When Ga₂AgSi₂As₅ (space group P2₁, no. 4) is calculated with DFT (r2SCAN), the shear modulus is 42 GPa and the Young's modulus is 105 GPa.

We ran DFT (r2SCAN) on W₂TiC₃ (space group P6₃/mmc, no. 194) and found that its shear modulus is 256 GPa and its Young's modulus is 619 GPa.

We ran DFT (r2SCAN) on AgBS₂ (space group I-42d, no. 122) and found that its density is 4.70 g/cm³, its energy above competing phases is 44 meV/atom and its cohesive energy is 4.07 eV/atom.

When WVSi₄N₈ (space group Pmma, no. 51) is calculated with DFT (r2SCAN), the energy of formation is -1.12 eV per atom.

When RuSb₂S (space group P2₁/c, no. 14) is calculated with DFT (r2SCAN), the bulk modulus is 83 GPa.

We ran DFT (r2SCAN) on ZnRbCl₃ (space group Cmcm, no. 63) and found that its net moment is 0.00 μB per atom.

We ran r2SCAN+rVV10 on PHF₄ (space group Fmm2, no. 42) and found that its shear modulus is 6 GPa and its Young's modulus is 15 GPa.

When TaCuAg₂Te₄ (210) (space group P-42m, no. 111) is calculated with DFT (r2SCAN) (remark: may be polar), the surface energy is 0.47 J/m².

When Al₂ZnS₄ (space group Fd-3m, no. 227) is calculated with DFT (r2SCAN), the electronic permittivity by r2SCAN is 5.80.

When Cu4Zn3Al (space group R-3m) is calculated with DFT (r2SCAN), the density is 7.91 g/cm³, the energy above competing phases is 18 meV/atom, the cohesive energy is 3.09 eV/atom and the states at Fermi level is 0.21 per eV per atom.

We ran DFT (r2SCAN) on Be₂CuBS₄ (space group Pmn2₁, no. 31) and found that its volume is 14.3 Å³ per atom.

We ran DFT (r2SCAN) on AgRh₂HfMg₂ (space group P4/mmm, no. 123) and found that its resistivity at 300 K of a square wire 8 nm wide in r2SCAN is 13.4 μΩ cm.

When Si₂O₃Se (space group Ima2, no. 46) is calculated with DFT (r2SCAN), the electronic permittivity by r2SCAN is 2.77.

We ran r2SCAN's bands fitted to HSE06's (with spin-orbit coupling) on HgTe₃ (space group C2, no. 5) (temperature: 300, bands: hse06, carriers: electrons, doping: 19) and found that its band gap of the bands used, in HSE06 with spin-orbit coupling is 0.64 eV.

We ran a learned potential, quasi-harmonic to first order, on a structure that the potential relaxed and DFT didn't on AlLaTeO₆ (space group P6₃22, no. 182) and found that its mean linear thermal expansion at 300 K by a learned potential is 4.7 10⁻⁶/K, its mean linear thermal expansion from 300 to 1000 K by a learned potential is 6.1 10⁻⁶/K, its mean Grüneisen parameter at 300 K by a learned potential is 0.93, its thermal pressure coefficient at 300 K by a learned potential is 2.13 MPa/K, its thermal expansion along a at 300 K by a learned potential is 5.5 10⁻⁶/K and its thermal expansion along b at 300 K by a learned potential is 5.5 10⁻⁶/K.

When AlScB₄ (space group P6/mmm, no. 191) (spin-orbit: if heavy) is calculated with DFT (r2SCAN), the phonon-limited resistivity at 300 K along the best direction in r2SCAN, with any correction for spin-orbit coupling is 5.22 μΩ cm, the ratio of the highest to the lowest resistivity by direction in r2SCAN, with any correction for spin-orbit coupling is 1.92, the phonon-limited resistivity at 77 K by Ziman's formula in r2SCAN, with any correction for spin-orbit coupling is 0.23 μΩ cm, the rise of the phonon-limited resistivity with temperature at 300 K in r2SCAN, with any correction for spin-orbit coupling is 0.549 % per K, the Drude lifetime of the electrons at 300 K in r2SCAN, with any correction for spin-orbit coupling is 18.2 fs and the plasma energy in r2SCAN, with any correction for spin-orbit coupling is 5.91 eV.

When RuWGe (space group F-43m, no. 216) is calculated with hybrid DFT (HSE06), the energy of formation is -0.12 eV per atom.

We ran hybrid DFT (HSE06) on RuBa₂H₆ (space group Fm-3m, no. 225) and found that its theoretical least direct gap is 3.43 eV.

We ran DFT (r2SCAN) on Sc₂O₃ (space group Pbcn, no. 60) and found that its volume is 11.3 Å³ per atom. Measurements on Sc2O3 (Ia-3) find a volume of 11.92 Å³/atom (diffraction).

We ran vdW-DF-cx on TiZr₄Te₄ (space group I4/m, no. 87) and found that its volume is 23.8 Å³ per atom.

We ran an independent-particle absorption spectrum (r2SCAN, shifted to HSE06's gap) on TiMgCs₃Br₉ (space group P6₃22, no. 182) and found that its theoretical height of the onset of absorption above the band gap is 0.09 eV, its birefringence at 589 nm is 0.022 and its refractive index at 589 nm is 2.01.

When Nb₆MgO₁₆ (space group P1, no. 1) (temperature: 300) is calculated with Boltzmann equation in the hybrid HSE06, the mean lattice thermal conductivity at 300 K by the Boltzmann equation in HSE06 is 3.74 W/(m K), the lattice thermal conductivity in its worst direction at 300 K by the Boltzmann equation in HSE06 is 3.30 W/(m K), the ratio of the best direction's lattice thermal conductivity to the worst's at 300 K by the Boltzmann equation in HSE06 is 1.25, the mean width of the phonons, as a share of their frequency, at 300 K by the Boltzmann equation in HSE06 is 2.79 % and the share of the lattice thermal conductivity that is tunnelling between modes at 300 K by the Boltzmann equation in HSE06 is 23.61 %.

We ran DFT (r2SCAN) on TiPt₅Mg₃Sr₃O₁₈ (space group C2, no. 5) and found that its energy of formation is -1.95 eV per atom.

When Ga3AlAs4 (space group P3m1) (carriers: electrons, level: amset-hse06, length: 16, thickness: 5, oxide: 1, gates: 2, supply: 0.7, off: -8) is calculated with DEVSIM, from AMSET on HSE06's bands, the on-current of the n-type transistor is 1486 μA/μm.

We ran DFT (PBEsol) on Re₂MoB (space group Cmcm, no. 63) and found that its shear modulus is 185 GPa and its Young's modulus is 475 GPa.

When the (411) surface of tetragonal Mo5Si3 (space group I4/mcm) is calculated with DFT (r2SCAN), the surface energy is 2.58 J/m².

We ran DFT (r2SCAN) on Zn2PdO3 (space group P42/mmc) and found that its density is 6.55 g/cm³, its energy above competing phases is 23 meV/atom and its cohesive energy is 3.86 eV/atom.

We ran DFT (r2SCAN) on W₃Ti (10-14) (space group R-3m, no. 166) and found that its surface energy is 3.49 J/m².

We ran G₀W₀@r2SCAN on WBO₃ (space group R-3c, no. 167) (start: r²SCAN) and found that its band gap by G0W0 from r2SCAN is 2.92 eV, its least direct gap within one spin by G0W0 from r2SCAN is 2.97 eV, its splitting of the conduction edge between the spins by G0W0 from r2SCAN is 0.00 eV and its splitting of the valence edge between the spins by G0W0 from r2SCAN is 0.00 eV.

When Al₄AgSb₃Te₂ (space group I-4m2, no. 119) is calculated with r2SCAN+rVV10, the density is 4.68 g/cm³, the energy above competing phases is 13 meV/atom and the cohesive energy is 3.44 eV/atom.

We ran DFT (r2SCAN) on Bi₂SmLi (space group P4/nmm, no. 129) and found that its resistivity at 300 K of a square wire 8 nm wide in r2SCAN is 55.3 μΩ cm.

We ran DFT (r2SCAN) on the (230) surface of Cs3AsTe4 (space group Pnma) and found that its surface energy is 0.18 J/m².